DFT results

According to rev-vdW-DF2, hexagonal Ge2Sb2Te5 (P-3m1) ([1-100] axis strained uniaxially by -1%) has an energy relative to the unstrained cell of 0.444 meV/atom and a uniaxial stress, positive in tension of -0.645 GPa.
According to SevenNet-0 (machine-learned potential), cubic SnK4Te4 (P-43m) has a volume of 43.8 Å³ per atom.
At the GW (G0W0 from PBEsol) level, rhombohedral AlYO3 (R-3c) ((0001) plane strained biaxially by +1%) shows a calculated band gap of 7.09 eV.
According to PET-OMat-S (machine-learned potential), monoclinic NaOH (P21/m) ([100] axis strained uniaxially by -1%) has an energy relative to the unstrained cell of 0.268 meV/atom and a uniaxial stress, positive in tension of -0.805 GPa.
At the rev-vdW-DF2 level, rhombohedral NiBrI (R3m) ((0001) plane strained biaxially by -1%) shows a largest spin moment on one atom of 1.228 μB, an energy relative to the unstrained cell of 1.666 meV/atom and a mean in-plane stress, positive in tension of -1.007 GPa.
According to optB88-vdW, B1 CaS ((001) plane strained biaxially by +0.75%) has a volume of 23.2 Å³ per atom. In the lab, unstrained CaS (Fm-3m) shows a volume of 23.03 Å³/atom (diffraction).
At the GGA-PBEsol level, dhcp La (P63/mmc) (started as P63/mmc) shows an elastic Debye temperature of 171.7 K. When La (P63/mmc) is measured, the Debye temperature is 150 K (compiled low-temperature limit).
At the r2SCAN meta-GGA level, orthorhombic ordered Ge0.375Si0.625 (Cmm2) ([010] axis strained uniaxially by -1.6%) shows a lattice constant a of 7.807 Å, a lattice constant b of 7.682 Å, a lattice constant c of 5.547 Å, a density of 3.577 g/cm³, a mean distance to the nearest neighbour of 2.366 Å and a shortest distance from Si to its first shell of neighbours of 2.350 Å.
According to DFT-LDA, rhombohedral AgLuH2F2 (R3m) (remark: doubtful) has an electron effective mass of 0.49 electron masses.
At the PET-OMat-S (machine-learned potential) level, rhombohedral NbAlMn2S6 (R3) (remark: without LO-TO splitting) shows a highest zone-center phonon of 339 cm⁻¹.
According to PBE+U, tetragonal TiZr2SiO8 (I-4m2) has a hole mass (harmonic mean over directions) of 4.118 m_e.
At the GGA-PBE level, trigonal Mn3CdTe4 (P-3m1) (at 4.5 GPa) shows a change in volume of -7.849 %.